{"formula": "ordered Sn₀.₅Ge₀.₅", "sg": "Cm, monoclinic", "xc": "r2SCAN+SOC", "average DOS within approximately ±0.4 eV of the Fermi level [states/eV per atom]": 0.071}
{"formula": "Bi₅SbTe₉", "sg": "P3m1, trigonal", "case": "neutral antimony self-interstitial, supercell size: 45 atoms, reference: pure elements", "xc": "rVV10", "E_form [eV]": 2.3}
{"formula": "SrScAgSeTe2", "sg": "Cmcm", "case": "(110) surface, 8.1 Å film", "xc": "PBEsol", "surface energy γ [J m⁻²]": 0.5}
{"formula": "wolframite-type ScTaO4", "sg": "P2/c", "case": "Au substituting for Sc, 1 in 4", "xc": "DD-r2SCANH", "computed highest occupied to lowest unoccupied eigenvalue gap [eV]": 2.566, "net spin magnetic moment per cell [μ_B]": 2, "highest spin moment of any atom [μ_B]": 1.035}
{"formula": "Nb6Mo5Al", "sg": "Immm", "case": "(001) surface, 13.6 Å film", "xc": "r²SCAN", "average DOS within approximately ±0.2 eV of the Fermi level [states/eV per atom]": 0.784}
{"formula": "ordered Cd₀.₇₅Zn₀.₂₅S", "sg": "R3m, rhombohedral", "case": "(112̄0) surface plane, 8.1-Å-thick slab", "xc": "PET-OMat-S (machine-learned potential)", "surface energy γ [J m⁻²]": 0.3}
{"formula": "Ta₂Mo", "sg": "P4/nmm, tetragonal", "xc": "mBEEF", "average DOS within approximately ±0.4 eV of the Fermi level [states/eV per atom]": 0.936}
{"formula": "Cd4ZnSSe4", "sg": "R3m", "case": "(11-20) surface, 6.3 Å film", "xc": "HISS", "computed direct band gap [eV]": 2.828}
{"formula": "BaLaZn4", "sg": "P6/mmm", "case": "Ca substituting for Ba, 11.1% Ca", "xc": "HSE06", "average DOS within approximately ±0.4 eV of the Fermi level [states/eV per atom]": 0.599}
{"formula": "Y₆CSe₃S₂", "sg": "C2/m, monoclinic", "xc": "SCAN+rVV10", "remark": "doubtful: it includes the strain energy of another functional's geometry", "E_form [eV atom⁻¹]": -2.0}
{"formula": "AgCuAl₂Se₄", "sg": "Amm2, orthorhombic", "xc": "PBEsol", "atomic volume [Å^3/atom]": 23}
{"formula": "PtGe2", "sg": "Pnnm", "case": "Ag substituting for Pt, 1 in 8", "xc": "HSE12", "average DOS within approximately ±0.4 eV of the Fermi level [states/eV per atom]": 0.241}
{"formula": "CuIn", "sg": "P6₃/mmc, hexagonal", "xc": "EV93", "remark": "doubtful", "average DOS within approximately ±0.4 eV of the Fermi level [states/eV per atom]": 0.388}
{"formula": "SrWO₄", "sg": "C2/c, monoclinic", "case": "platinum-on-tungsten substitution, 1/4 substitution", "xc": "r2SCAN+rVV10", "substitution energy E_sub [eV]": 11.0}
{"formula": "NiO", "sg": "R3̄m, rhombohedral", "observed": "band gap = 3.5 eV (4 K, optical reflectivity), ordered moment = 2 μB (rhombohedral, for Ni, neutron diffraction)", "xc": "DD-r2SCANH", "computed largest Eg near the Fermi energy [eV]": 3.110, "computed highest occupied to lowest unoccupied eigenvalue gap [eV]": 3.110, "highest spin moment of any atom [μ_B]": 1.622}
{"formula": "2H-WSe₂", "case": "tin-on-selenium substitution, 1/16 substitution", "xc": "LDA", "substitution energy E_sub [eV]": 2.9}